First-principles data

Compound & Space group & Case & measured & Method & Remark & Result \\
\hline
(001) indium(I) chloride surface & Cmcm & film 9.0 angstroms in thickness & - & r2SCAN & - & ionization potential (IP) 5.40 eV \\
corundum-type rhodium(III) oxide & - & P on the O site, doped with 8.33% phosphorus & - & PBE & - & lattice constant a 5.276 angstrom; c-axis lattice parameter 14.20 angstrom; avg. dopant–NN distance (4 neighbors) 2.170 angstrom; volumetric strain based on volume per atom 4.798 % \\
ordered ZnSe0.5Te0.5 & P-4m2 & Sb on the Te site, 1 of 8 replaced & undoped ZnSe0.5Te0.5 (alloy, F-43m): band gap = 2.12 eV & PBEsol & - & computed largest energy gap near the Fermi level 0.695 eV; computed energy of the lowest unoccupied state relative to the highest occupied state 0.000 eV \\
HgCd2S2Se & P3m1 & Cl on the Se site, 1 of 4 replaced & - & PBE & - & lattice constant a 4.293 angstrom; c-axis lattice parameter 10.54 angstrom; avg. dopant–NN distance (4 neighbors) 2.838 angstrom; volumetric strain based on volume per atom 1.514 % \\
(0001) ordered Si0.5Ge0.5 surface & P6_3/mmc & 12.8 Å thick hydrogen-passivated film & - & HSE06@PBE & - & electron affinity 3.32 eV \\
MoTiSe4 & P-6m2 & - & - & r2SCAN+rVV10 & - & volume 21.4 A^3/atom \\
Bi3Te2Se & P3m1 & Br substituting for Se (site 1 of 2), 1 in 6 & - & PBE+D3(BJ) & - & lattice constant a 4.399 angstrom; c-axis lattice parameter 23.21 angstrom; avg. dopant–NN distance (3 neighbors) 3.098 angstrom; volumetric strain based on volume per atom 1.550 % \\
(11-20) Zn2CaSb2 surface & P-3m1 & film 4.4 angstroms in thickness & bulk Zn2CaSb2 (P-3m1): band gap = 0.26 eV (polycrystal, thermal gap from the Seebeck maximum) & PBEsol & - & computed minimum direct band gap 1.549 eV \\
W7Ti & Cmmm & - & - & r2SCAN & - & DOS near EF (about ±0.2 eV) 0.525 states/eV per atom \\
MnVSr3O8 & R3m & - & - & r2SCAN & - & computed energy of the lowest unoccupied state relative to the highest occupied state 1.742 eV \\
B6C3SeS2 & - & neutral antisite S on the B sublattice (3-fold site) in a sheet, 36-atom supercell & - & PBEsol & doubtful: the moment doesn't fit the electron count, so bands are partly filled on this k-mesh & computed largest energy gap near the Fermi level 1.159 eV; computed energy of the lowest unoccupied state relative to the highest occupied state 0.000 eV \\
PtTe2 & - & In substituting for Pt in a sheet, 25% In & - & PBE & - & vertical distance between the top and bottom atoms 3.015 angstrom; avg. dopant–NN distance (6 neighbors) 2.945 angstrom; per-atom area change ΔA/A0 1.561 % \\